Crystal; Space group; Case; Functional; Result; measured
Ge2 O3 Zn1; P21/m; -; r²SCAN0; theoretical band-gap energy 2.43 eV; -
NaCuSe (sodium copper selenide); Cmme; -; HSE06+BSE; "R(589 nm) 19.23 %; n at 589 nm 2.562"; -
Pb4 S1 Sn1 Te4; I4/mmm; uniaxial strain ∥ [001]: -2.4%; HSE06; volume 32.1 A^3/atom; -
Pt7GeSi6; P4/mmm; -; PBEsol; density of states N(E) averaged over approximately E_F ± 0.4 eV 0.379 states/eV per atom; -
SrNiF4; Cmcm; -; r2SCAN; largest local spin magnetic moment μ_spin 1.779 μB; -
La2CoGa8; P4/mmm; on the lattice of Lu2CoGa8; r2SCAN; "average nearest-neighbour interatomic distance 2.688 Å; ⟨d⟩ from the La site to its 12 NNs 2.949 Å"; -
NaCl-type YAs; -; -; r2SCAN; volume 24.7 A^3/atom; volume 24.21 Å³/atom (diffraction)
Pb5HgSe6; C2/m; -; r2SCAN; volume 28.6 A^3/atom; -
K1 Sb1 Te2; R3m; using the RbSbTe2 cell parameters; rMGGAC; theoretical direct band gap 1.711 eV; -
Ge1 Ir2 Si1 Sr1; I4mm; -; HSE06; theoretical band-gap energy 0.00 eV; -
LiAlS2 (lithium aluminum sulfide); I-42d; -; r2SCAN; conduction-band effective mass 0.43 m_e; -
Rb2PtBrCl2I; Amm2; -; HSE06; theoretical band-gap energy 2.76 eV; -